Simulation summary

LDA run on Co4Pd2Ni (R3m) (remark: doubtful: it includes the strain energy of another functional's geometry) finished: formation energy = 0.1 eV per atom
r²SCAN run on Ba4GeBr4 (C2/m) finished: formation energy = -2.0 eV per atom
HSE06 run on Ir2Pt (I4/mmm) (remark: doubtful: it includes the strain energy of another functional's geometry) finished: formation energy = 0.1 eV per atom
r²SCAN run on SmFeO3 (Pnma) finished: formation energy = -2.6 eV per atom [experiment: formation enthalpy = -1355 kJ/mol (298.15 K, solid-state electrochemical cells and DSC)]
MACE-MPA-0 (machine-learned potential) run on Zr4Ti3SnO16 (Pmm2) finished: formation energy = -3.1 eV per atom
HSE06 run on YRu2Ge2 (I4/mmm) (remark: doubtful: it includes the strain energy of another functional's geometry) finished: formation energy = -0.8 eV per atom
GAM run on Co4Ni (Immm) (remark: doubtful: it includes the strain energy of another functional's geometry) finished: formation energy = 0.0 eV per atom
PBEsol run on Hf2ZrNi2Pd2As4 (Fmm2) finished: formation energy = -0.7 eV per atom